First-principles data

formula, symmetry, case, functional, remark, result, experimental value
delta-AuSn, -, -, DFT (LDA), doubtful: it includes the strain energy of another functional's geometry, formation energy per atom -0.21 eV per atom, "formation enthalpy -30.5 kJ/mol (hexagonal, 298 K)"
orthorhombic AgAl4NiPt2, Pmmm, -, DFT (r2SCAN), -, volume per atom 14.1 Å³/atom, -
monoclinic C3Ge3Si8Sn2, Pm, pressure: 1.5 GPa, DFT (r2SCAN), -, a-axis lattice constant 6.424 angstrom; cell length b 3.639 angstrom; unit cell dimension c 12.26 angstrom; mass density 4.208 g/cm³; mean nearest-neighbor separation 2.134 angstrom; minimum first-shell coordination distance d_min of Sn 2.195 angstrom, -
tetragonal chromium nitride (CrN), I4/mmm, -, DFT (r2SCAN), -, volume per atom 9.0 Å³/atom, CrN (Fm-3m): volume 8.92 Å³/atom (diffraction)
WCo4Al5, P4/mmm, -, AM05, -, net magnetic moment μ 0.00 Bohr magnetons per atom, -
RuRhFe2P4, Pm, -, DFT (LDA), -, net magnetic moment μ 0.00 Bohr magnetons per atom, -
orthorhombic B3N4Sc, Amm2, Imm2-ordered, hybrid DFT (HSE06), -, volume per atom 8.1 Å³/atom, -
orthorhombic Al5CoPtTa, Pmm2, -, DFT (r2SCAN), -, formation energy per atom -0.47 eV per atom, -
orthorhombic dicobalt nitride (Co2N), Pbcn, -, r2SCAN+rVV10, -, formation energy per atom 0.15 eV per atom, -
triclinic Au3O6Sc, P-1, -, SCAN+rVV10, -, formation energy per atom -1.24 eV per atom, -
ZrSc5Ru8In2, P2/m, -, hybrid DFT (HSE06), -, density of electronic states g(E) within roughly 0.4 eV on either side of the Fermi level 0.449 states/eV per atom, -
trigonal Se5SnTe3W3, P3m1, -, DFT (LDA), -, formation energy per atom -0.11 eV per atom, -
trigonal MnO6SrTe, P312, -, DD-r2SCANH, -, net magnetic moment μ 0.33 Bohr magnetons per atom, -
cubic Co2MgZr, Fm-3m, -, LAK, -, computed band gap Eg 0.00 eV, -
monoclinic Ag3In2, C2/m, -, HSE12s, -, density of electronic states g(E) within roughly 0.2 eV on either side of the Fermi level 0.243 states/eV per atom, -
monoclinic HfS7Sn3Te, Pm, -, HSE06+D3(BJ), -, density of electronic states g(E) within roughly 0.4 eV on either side of the Fermi level 0.082 states/eV per atom, -
CS2, Cmce, at 0.5 GPa, rev-vdW-DF2, doubtful, electron effective mass 0.85 m_0, -
orthorhombic Fe5Ni6Pd, Cmmm, -, DFT (PBEsol), -, volume per atom 11.1 Å³/atom, -
triclinic Hg2PbS6Zn3, P1, -, DFT (PBEsol), -, Voigt–Reuss–Hill shear modulus 15.21 GPa; VRH-averaged elastic modulus E 42.17 GPa; Poisson's ratio (Hill) 0.386; polycrystalline longitudinal elastic wave velocity vl 3.709 km s⁻¹; transverse acoustic velocity vT in polycrystalline form 1.598 km s⁻¹, -
tetragonal Ir5P5Ta4, I-4, -, hybrid DFT (HSE06), -, computed band gap Eg 1.68 eV, -
monoclinic O3PdTe, P21/m, "under biaxial strain of +2% in the (001) plane, other dimensions fixed", GW (G0W0@r2SCAN), -, computed band gap Eg 2.01 eV, -
monoclinic BrClGe, C2/m, -, hybrid DFT (HSE06), -, computed direct band gap 3.393 eV, -
rhombohedral Ag2MnO6Se, R3, -, PBE0-1/3, -, computed band gap Eg 3.56 eV, -
monoclinic Al3InN3Sb, Cm, -, DFT (PBEsol), doubtful: the cell may not be fully relaxed, bulk modulus B0 72 GPa, -
orthorhombic AgAu4Ga, Cmmm, lattice parameters set to Au4CuGa values, DFT (r2SCAN), -, density of electronic states g(E) within roughly 0.2 eV on either side of the Fermi level 0.300 states/eV per atom; Voigt–Reuss–Hill shear modulus 23.07 GPa; VRH-averaged elastic modulus E 66.50 GPa; Poisson's ratio (Hill) 0.441; polycrystalline longitudinal elastic wave velocity vl 3.640 km s⁻¹; transverse acoustic velocity vT in polycrystalline form 1.180 km s⁻¹, -
monoclinic C3Ti2Zr2, C2/m, sheared by +3% between the [001] and [010] axes, DFT (LDA), -, computed band gap Eg 0.00 eV, -
hexagonal Te4W3, P63/m, -, DFT (PBEsol), -, volume per atom 23.2 Å³/atom, -
triclinic C10H24Cu2N4O8, P-1, pressure: 4 GPa, r2SCAN+D3(BJ), not the ground state, net magnetic moment μ 0.04 Bohr magnetons per atom, -
monoclinic ordered Ga0.875Al0.125N, Cm, -, DFT (r2SCAN), -, a-axis lattice constant 21.40 angstrom; cell length b 3.178 angstrom; unit cell dimension c 5.503 angstrom; mass density 5.758 g/cm³; mean nearest-neighbor separation 1.933 angstrom; β angle of the conventional unit cell 104.9 deg, -
orthorhombic AlIn3Mo2Sc, Cmmm, "Cmmm-ordered, unlike-pair fraction 25%", PET-OMat-S (machine-learned potential), -, energy relative to the ordered Fmm2 structure -12.54 meV atom⁻¹, -
IrCu3Al4, P4/mmm, -, DFT (r2SCAN), -, formation energy per atom -0.41 eV per atom, -
TaPt6Sn, P4/mmm, -1.5% biaxial strain in the (001) plane, DFT (PBEsol), -, density of electronic states g(E) within roughly 0.2 eV on either side of the Fermi level 0.561 states/eV per atom; strain-induced change in total energy 8.117 meV atom⁻¹; ⟨σ∥⟩ (tension positive) -5.554 GPa, -